At the HSEsol level, a sheet of WSSe (No. 160) (1 layer) (remark: doubtful) shows an electron affinity (EA) of 3.17 eV.
At the PBEsol level, indium monophosphide (110) (12.6 Å film) shows an electron affinity (EA) of 4.36 eV. Measurements on it find an electron affinity of 4.38 eV (single crystal, (110) face, photoelectric threshold minus gap).
At the LDA level, GaAl3P3As (11-20) (No. 160) (7.8 Å film) shows an electron affinity (EA) of 4.56 eV.
According to PBE, tin difluoride (001) (No. 92) (15.0 Å film) has an electron affinity (EA) of 2.74 eV.
According to HSE06, lithium tetraselenophosphate (100) (No. 121) (14.9 Å film) has an electron affinity (EA) of 3.75 eV.
According to PBEsol, the (10-10) surface of wurtzite ZnO (P63mc) (5.6 Å film) has an electron affinity (EA) of 4.61 eV. When it is measured, the electron affinity is 4.6 eV ((10-10) face).
At the r2SCAN level, neutral antisite Mg on the Ti sublattice (Mg_{Ti}) in a sheet of magnesium titanium trioxide (30-atom cell) (remark: doubtful) shows an electron affinity (EA) of 4.78 eV.
At the LDA level, wurtzite magnesium monoxide (11-20) (No. 186) (8.3 Å film) shows an electron affinity (EA) of 2.96 eV. When MgO (Fm-3m) is measured, the electron affinity is 0.85 eV.
According to PBE, GeSi2 (11-20) (No. 156) (7.9 Å film, hydrogen-capped) has an electron affinity (EA) of 3.43 eV.
According to PBEsol+D3, 3C-carborundum (110) (6.2 Å film, hydrogen-capped) has an electron affinity (EA) of 2.80 eV.
According to rSCAN, In2NAs (100) (No. 31) (7.8 Å film) has an electron affinity (EA) of 4.39 eV.
At the PBEsol level, a sheet of Ge2SSe shows an electron affinity (EA) of 3.38 eV.